First-principles data

ditungsten nitride [R-3m, no. 166] by rev-vdW-DF2 => volume 12.2 Å³ per atom
CdCl2-type nickel chloride by rev-vdW-DF2 (remark: open d shells are described poorly without a U) => volume 19.8 Å³ per atom; vs experiment: volume 20.31 Å³/atom (diffraction)
molybdenum oxytetrachloride [P-1, no. 2] by rev-vdW-DF2 (remark: has imaginary modes) => volume 23.9 Å³ per atom
Co2Al9 [P21/c] by rev-vdW-DF2 => volume 15.0 Å³ per atom
CdI2-type vanadium diiodide by rev-vdW-DF2 (remark: open d shells are described poorly without a U) => volume 32.0 Å³ per atom
γ-ZrH [P42/mmc] by rev-vdW-DF2 => volume 12.9 Å³ per atom; vs experiment: volume 13.01 Å³/atom (diffraction)
niobium phosphide [I4_1md, no. 109] by rev-vdW-DF2 => volume 15.9 Å³ per atom
Ti3Si [P4_2/n, no. 86] by rev-vdW-DF2 => volume 16.1 Å³ per atom
MoZn6 [Fm-3m, no. 225] by rev-vdW-DF2 => volume 16.1 Å³ per atom
L12 Zr3Al by rev-vdW-DF2 => volume 20.7 Å³ per atom; vs experiment: volume 21.18 Å³/atom (diffraction)
V6C5 [P3_112, no. 151] by rev-vdW-DF2 => volume 9.7 Å³ per atom; vs experiment: volume 9.79 Å³/atom (diffraction)
molybdenum diphosphide [Cmc2_1, no. 36] by rev-vdW-DF2 => volume 14.8 Å³ per atom
divanadium phosphide [Pnma, no. 62] by rev-vdW-DF2 => volume 12.6 Å³ per atom
beta-palladium(II) chloride [R-3, no. 148] by rev-vdW-DF2 (remark: has imaginary modes) => volume 23.5 Å³ per atom; vs experiment: PdCl2 (Pnnm): volume 23.33 Å³/atom (diffraction)
σ-Ta2Al [P4_2/mnm, no. 136] by rev-vdW-DF2 => volume 17.0 Å³ per atom
monoclinic Nb6C5 by rev-vdW-DF2 => volume 12.2 Å³ per atom; vs experiment: volume 12.00 Å³/atom (diffraction)